Computed values

Ag2In2Te3Se (C2)
functional: hybrid DFT (HSE06)
computed Eg: 0.92 eV

Li2SnSe3 (Cc)
functional: DD-RSH-CAM with spin-orbit coupling
computed Eg: 2.96 eV

scheelite strontium tungstate (I41/a)
functional: hybrid DFT (HSE06)
computed Eg: 6.05 eV

rock-salt strontium telluride
functional: hybrid DFT (HSE06)
computed Eg: 2.45 eV
experimental value: smallest direct gap = 3.6 eV (optical spectroscopy)

In2AlAs3 (I-4m2)
functional: hybrid DFT (HSE06)
computed Eg: 1.05 eV

Pb2MgWO6 (Fm-3m)
functional: G0W0 with spin-orbit coupling
computed Eg: 3.62 eV

Au3Ta6VO19 (P63/m)
functional: r²SCAN+rVV10
computed Eg: 0.05 eV

Zn8TeSe7 (F-43m)
functional: hybrid DFT (HSE06)
computed Eg: 2.13 eV

Ba3P6O6N8 (P-3)
functional: hybrid DFT (HSE06)
computed Eg: 6.02 eV

Sr3AsP (Pnma)
functional: DFT (r2SCAN)
computed Eg: 1.33 eV

ThNBr (P4/nmm)
functional: DD-r²SCANH with spin-orbit coupling
computed Eg: 4.32 eV

TaRuSb (F-43m)
functional: hybrid DFT (HSE06)
computed Eg: 1.29 eV